Q: What does r2SCAN give for Cs2BeMn2Se4 (P42/nnm)?
A: The largest atomic moment is 4.19 μB, the magnetisation is 0.00 T and the lead of parallel spins over the best other order is -100 meV per magnetic atom.

Q: What does PBE give for OsRuTiGe (P4/nmm, No. 129)?
A: The formation energy is -0.52 eV per atom.

Task: estimate the an optimally tuned hybrid (PBE-based, with a spin-orbit correction) result for RbNaGa2H4 (P21/m).
Answer: computed excess of the least direct gap over the band gap, by the optimally tuned hybrid 0.00 eV

Task: estimate the PBE result for Os3MgB4 (Cmcm, No. 63).
Answer: formation energy -0.22 eV per atom

Task: estimate the r2SCAN result for InRh6SmB2 (Fm-3m, No. 225).
Answer: density 10.44 g/cm³, energy above competing phases 26 meV/atom and states at Fermi level 0.66 per eV per atom

Q: What does r²SCAN+D4 give for C5H7S2Cl (C2/c)?
A: The formation energy is -0.12 eV per atom.

Q: What does r2SCAN give for VSiN2 (R-3m)?
A: The computed band gap is 1.22 eV.

Experiment gives Pt3Co (Pm-3m) an ordered moment of 1.64 μB (for Co, polarized neutron diffraction) and a saturation magnetisation of 0.377 T.
Task: estimate the r2SCAN result for L12 Pt3Co.
Answer: largest atomic moment 2.30 μB, magnetisation 0.62 T, size of the spin polarisation at Fermi level 8 % and lead of parallel spins over the best other order 50 meV per magnetic atom

Q: What does r2SCAN give for Pa2BaO6 (Immm, No. 71)?
A: The electronic permittivity by r2SCAN is 5.41.

Task: estimate the r²SCAN+rVV10 result for PaPb2O4Cl (P4/mmm, No. 123).
Answer: magnetic moment 0.00 μB per atom

As measured, NaF (rocksalt, Fm-3m) has a formation enthalpy of -2.988 eV/atom (298 K).
Q: What does HSE06 give for sodium fluoride (NaF) (P6_3/mmc, No. 194)?
A: The formation energy is -2.78 eV per atom.

Task: estimate the PBE result for NiIr5Cu4 (P4/n).
Answer: magnetic moment 0.00 μB per atom